| Crystal | Space group | System | Theory | Remark | Result | experimental value |
|---|---|---|---|---|---|---|
| Sc<sub>2</sub>NbGaC | P4/mmm | - | PBEsol | - | lowest q = 0 optical phonon frequency ν<sub>opt</sub> (minus sign if imaginary) 116.8 cm⁻¹ | - |
| YAg<sub>2</sub>Zn<sub>2</sub> | I4/mmm | +2.4% biaxial strain in the (110) plane, other dimensions held | HSE06 | without LO-TO splitting | highest Γ-point phonon frequency 201 cm⁻¹ | - |
| V<sub>3</sub>Al<sub>4</sub> | Immm | - | MS-PBEl | - | calculated bandgap 0.00 eV | - |
| Ta2Ir | I4/mmm | - | PBEsol | without LO-TO splitting | highest Γ-point phonon frequency 187 cm⁻¹ | - |
| AlB<sub>3</sub>P<sub>2</sub>As<sub>2</sub> | P3m1 | +2% biaxial strain in the (0001) plane | r²SCAN | - | DOS within ~0.2 eV of E<sub>F</sub> 0.066 states/eV per atom; E<sub>strain</sub> 9.637 meV/atom; mean biaxial stress (tension positive) 5.224 GPa | - |
| In<sub>4</sub>TeN<sub>3</sub> | Pm-3m | - | r²SCAN | - | ΔE<sub>f</sub> 0.77 eV atom⁻¹ | - |
| In<sub>3</sub>Al<sub>3</sub>N<sub>5</sub>Sb | Cm | - | PET-OMAD-S (machine-learned potential) | - | Debye temperature derived from elastic moduli 383.1 K | - |
| Sr<sub>2</sub>Zn<sub>2</sub>In<sub>2</sub>GaPb<sub>3</sub> | C2 | - | PBEsol | without LO-TO splitting | highest Γ-point phonon frequency 192 cm⁻¹ | - |
| Ti<sub>3</sub>ZnC<sub>2</sub> MAX phase | - | - | LDA | - | DOS within ~0.4 eV of E<sub>F</sub> 0.541 states/eV per atom | - |
| Ga<sub>3</sub>GeSe<sub>2</sub> | Immm | - | r2SCAN-L | - | DOS within ~0.2 eV of E<sub>F</sub> 0.235 states/eV per atom | - |
| Ag<sub>2</sub>HgGeS<sub>4</sub> | I-42m | -1% biaxial strain in the (001) plane | PBEsol | - | lowest q = 0 optical phonon frequency ν<sub>opt</sub> (minus sign if imaginary) 24.86 cm⁻¹ | - |
| chalcopyrite copper indium telluride | - | - | HSE06 | - | calculated direct band gap 1.038 eV | band gap 0.96 eV (approximate) |
| GdGa<sub>3</sub>O<sub>6</sub> | R3 | +2.4% uniaxial strain along [0001] | PBEsol | - | maximum local spin moment 6.832 Bohr magnetons; E<sub>strain</sub> 3.669 meV/atom; longitudinal stress in uniaxial tension (+) or compression (−) 4.585 GPa | - |
| C<sub>4</sub>N<sub>6</sub> | Cmce | at 2 GPa | HSE06+D3(BJ) | - | V/N 12.3 Å³ per atom | C4N6 (Cmce) at ambient pressure: volume 14.21 Å³/atom (150 K, diffraction) |
| SrMgZn<sub>2</sub>F<sub>8</sub> | Cmmm | - | HSE06 | - | ΔE<sub>f</sub> -3.13 eV atom⁻¹ | - |
| RhCo<sub>5</sub> | P4/mmm | - | r2SCAN+rVV10 | - | V/N 11.4 Å³ per atom | - |
| Ag<sub>2</sub>ZnPbTe<sub>4</sub> | I-42m | at 4 GPa | r²SCAN | - | DOS within ~0.2 eV of E<sub>F</sub> 0.237 states/eV per atom | - |
| CsRbH<sub>2</sub>Cl<sub>4</sub> | I422 | - | PET-OMat-S (machine-learned potential) | without LO-TO splitting | highest Γ-point phonon frequency 878 cm⁻¹ | - |
| Sn<sub>2</sub>S<sub>5</sub> | C2/m | - | r²SCAN | - | V/N 27.7 Å³ per atom | - |
| Br2Cl2Cs2Pt | No. 25 | (001) biaxial strain, ε = -1% | vdW-DF3-opt2 | - | V/N 37.1 Å³ per atom | - |
| AgAlO<sub>2</sub> (silver aluminum oxide) | P6<sub>3</sub>/mmc | - | r²SCAN | doubtful: two programs disagree under PBEsol | c-axis lattice thermal conductivity at 300 K 36.55 W/(m·K) | - |
| Hf<sub>2</sub>ZrSSe<sub>5</sub> | Cm | -1% biaxial strain in the (001) plane | MACE-MPA-0+D3(BJ) (machine-learned potential) | - | E<sub>strain</sub> 2.032 meV/atom; mean biaxial stress (tension positive) -1.414 GPa | - |
| YZrCu<sub>2</sub>Al<sub>2</sub> | P-6m2 | - | PET-MAD-S 1.6 (machine-learned potential) | - | lowest q = 0 optical phonon frequency ν<sub>opt</sub> (minus sign if imaginary) 118.7 cm⁻¹ | - |
| Cs<sub>2</sub>TlCl<sub>3</sub> | Immm | - | PBEsol | without LO-TO splitting | highest Γ-point phonon frequency 130 cm⁻¹ | - |